Computed values

Crystal	Symmetry	Case	Functional	Remark	Result	measured
Ge2SSe	-	neutral missing S atom in a sheet, 32 atoms per supercell	PBEsol	-	calculated largest eigenvalue gap in the neighborhood of the Fermi level 0.597 eV; calculated E_LUMO − E_HOMO 0.597 eV	-
trigonal InAl3N4	P3m1	neutral missing N atom (site 1 of 4), 32 atoms per supercell	HSE06	doubtful: the step to a band edge, which was taken from another method's bands, may not hold here	calculated largest eigenvalue gap in the neighborhood of the Fermi level 2.022 eV	-
monoclinic Na3BiO4	P2/c	-	HSE06+D3(BJ)	doubtful	calculated largest eigenvalue gap in the neighborhood of the Fermi level 2.544 eV	band gap 2.61 eV (monoclinic, powder)
trigonal Mg3Zn3S5Se	P3m1	-	r²SCAN	-	calculated largest eigenvalue gap in the neighborhood of the Fermi level 2.460 eV; calculated E_LUMO − E_HOMO 2.460 eV	-
rhombohedral LiScS2	R-3m	-	PBE0	-	calculated largest eigenvalue gap in the neighborhood of the Fermi level 3.233 eV; calculated E_LUMO − E_HOMO 3.233 eV	-
trigonal Zn3SSeTe	P3m1	neutral Te-on-S antisite defect, 24 atoms per supercell	PBE+D3	-	calculated largest eigenvalue gap in the neighborhood of the Fermi level 0.575 eV; calculated E_LUMO − E_HOMO 0.575 eV	-
tetragonal Mg3F2Br4	I4/mmm	Se at the Br position, on 1 of 16 sublattice sites	r²SCAN	-	calculated largest eigenvalue gap in the neighborhood of the Fermi level 2.171 eV; calculated E_LUMO − E_HOMO 1.510 eV	-
hexagonal CaFCl	P6_3/mmc	neutral missing Ca atom, 24 atoms per supercell	PBE	doubtful	calculated largest eigenvalue gap in the neighborhood of the Fermi level 5.683 eV	-
GaAlN2	P3m1	neutral Ga vacancy (site 2 of 2), 32-atom cell	PBE	doubtful: the moment doesn't fit the electron count, so bands are partly filled on this k-mesh	calculated largest eigenvalue gap in the neighborhood of the Fermi level 1.652 eV; calculated E_LUMO − E_HOMO 0.000 eV	-
InGaN2	P3m1	-	HSE06@PBE	-	calculated largest eigenvalue gap in the neighborhood of the Fermi level 1.485 eV; calculated E_LUMO − E_HOMO 1.485 eV	In0.5Ga0.5N (alloy, wurtzite, P63mc): band gap 1.75 eV (film, 295 K, optical absorption)
CdBiS2Br	C2/m	-	PBE	-	calculated largest eigenvalue gap in the neighborhood of the Fermi level 1.710 eV; calculated E_LUMO − E_HOMO 1.710 eV	-
Mg3CdZn2O6	Pm	neutral Zn vacancy (site 2 of 2), 24-atom cell	revTPSS	-	calculated largest eigenvalue gap in the neighborhood of the Fermi level 1.209 eV; calculated E_LUMO − E_HOMO 0.000 eV	-
beta-Ge3N4	P63/m	neutral N interstitial, 42-atom cell	AM05	doubtful	calculated largest eigenvalue gap in the neighborhood of the Fermi level 0.588 eV	-
BiCuSeO	P4/nmm	-	AM05	-	calculated largest eigenvalue gap in the neighborhood of the Fermi level 0.314 eV; calculated E_LUMO − E_HOMO 0.314 eV	band gap 0.82 eV (ZrSiCuAs type)
rhombohedral LuAl3O6	R3	-	PBE0@PBE	-	calculated largest eigenvalue gap in the neighborhood of the Fermi level 7.923 eV; calculated E_LUMO − E_HOMO 7.923 eV	-
cubic Ba3SrO4	Pm-3m	neutral missing Sr atom, 32 atoms per supercell	PBE	-	calculated largest eigenvalue gap in the neighborhood of the Fermi level 2.728 eV; calculated E_LUMO − E_HOMO 0.000 eV	-
rhombohedral Ag5O6I	R-3c	neutral I-on-Ag antisite defect (6-fold site), 24 atoms per supercell	LDA	-	calculated largest eigenvalue gap in the neighborhood of the Fermi level 0.451 eV; calculated E_LUMO − E_HOMO 0.146 eV	undoped Ag5O6I (R-3c): band gap 1.4 eV (optical)
trigonal Mo2SSe2Te	P3m1	Br at the S position, on 1 of 4 sublattice sites	HSE06	-	calculated largest eigenvalue gap in the neighborhood of the Fermi level 0.491 eV; calculated E_LUMO − E_HOMO 0.000 eV; largest local spin magnetic moment μ_spin 0.325 μB	-
Ge2SiN4	Pm	-	PBE	-	calculated largest eigenvalue gap in the neighborhood of the Fermi level 2.923 eV; calculated E_LUMO − E_HOMO 2.923 eV	-
rhombohedral Ca2PI	R-3m	-	PBEsol	-	calculated largest eigenvalue gap in the neighborhood of the Fermi level 1.585 eV; calculated E_LUMO − E_HOMO 1.585 eV	-
zinc blende SiGe	-	Bi at the Si position, doped with 6.25% bismuth	GFN1-xTB (tight binding)	-	calculated largest eigenvalue gap in the neighborhood of the Fermi level 0.441 eV; calculated E_LUMO − E_HOMO 0.000 eV	Si0.5Ge0.5 (alloy, amorphous): optical gap 1.45 eV (film, hydrogenated a-Si,Ge:H, about 50 at.% Ge, glow discharge, Tauc plot)
cubic Mg3CdTe4	P-43m	neutral native Te interstitial, 32 atoms per supercell	PW91	-	calculated largest eigenvalue gap in the neighborhood of the Fermi level 1.436 eV; calculated E_LUMO − E_HOMO 1.436 eV	Mg3CdTe4 (alloy, F-43m): band gap 2.8 eV (film)
triclinic Sb4SSe3Te2	P1	neutral Te-on-Se antisite defect (site 1 of 3), 30 atoms per supercell	PBE0@PBE	doubtful	calculated largest eigenvalue gap in the neighborhood of the Fermi level 0.873 eV; calculated E_LUMO − E_HOMO 0.873 eV	-
trigonal MgCdZnO3	P3m1	(0001) biaxial strain, ε_∥ = -1%	HSE06	-	calculated largest eigenvalue gap in the neighborhood of the Fermi level 2.703 eV; calculated E_LUMO − E_HOMO 2.703 eV	-
wurtzite AlN	P6_3mc	C at the N position, 1-in-24 doping, with +2.4% equibiaxial strain parallel to (0001)	HSE06+D3(BJ)-ATM	-	calculated largest eigenvalue gap in the neighborhood of the Fermi level 3.232 eV; calculated E_LUMO − E_HOMO 1.680 eV; net spin magnetization integrated over the cell 1 μB; largest local spin magnetic moment μ_spin 0.381 μB	undoped AlN (wurtzite, P63mc): band gap 6.2 eV (300 K, direct)
triclinic WMoS2Se2	P1	-	PBE0@PBE	-	calculated largest eigenvalue gap in the neighborhood of the Fermi level 2.012 eV; calculated E_LUMO − E_HOMO 2.012 eV	WMoS2Se2 (alloy, P63/mmc): optical gap 1.74 eV (nanostructure, UV-Vis absorbance)
trigonal GaAl2N3	P3m1	S at the N position (site 5 of 6), on 1 of 24 sublattice sites	r²SCANh	-	calculated largest eigenvalue gap in the neighborhood of the Fermi level 2.414 eV; calculated E_LUMO − E_HOMO 0.578 eV; net spin magnetization integrated over the cell 0.997 μB; largest local spin magnetic moment μ_spin 0.054 μB	GaAl2N3 (alloy, P63mc): band gap 4.87 eV (film, optical transmittance and reflectance)
tetragonal K2LiAgS2	P-4m2	Na at the K position, on 1 of 8 sublattice sites	revPBE+D3(BJ)	-	calculated largest eigenvalue gap in the neighborhood of the Fermi level 1.553 eV; calculated E_LUMO − E_HOMO 1.553 eV	-
rhombohedral SnSi3	R3m	-	PBE0	-	calculated largest eigenvalue gap in the neighborhood of the Fermi level 1.198 eV; calculated E_LUMO − E_HOMO 1.198 eV	-
orthorhombic RuS2	Pnnm	Co at the Ru position, on 1 of 8 sublattice sites	HSE06	-	calculated largest eigenvalue gap in the neighborhood of the Fermi level 1.035 eV; calculated E_LUMO − E_HOMO 1.035 eV; net spin magnetization integrated over the cell 1 μB; largest local spin magnetic moment μ_spin 1.067 μB	undoped RuS2 (Pa-3): band gap 1.4 eV
hexagonal WMoSe4	P-6m2	neutral missing Se atom (next to 3 Mo), 24 atoms per supercell	HSE06	-	calculated largest eigenvalue gap in the neighborhood of the Fermi level 0.636 eV; calculated E_LUMO − E_HOMO 0.636 eV	Mo0.5W0.5Se2 (monolayer, P63/mmc): optical gap 1.63 eV (monolayer, 12 K, photoluminescence)
tetragonal Ag2AlGaS4	I-4	-	B3LYP	-	calculated largest eigenvalue gap in the neighborhood of the Fermi level 3.057 eV; calculated E_LUMO − E_HOMO 3.057 eV	-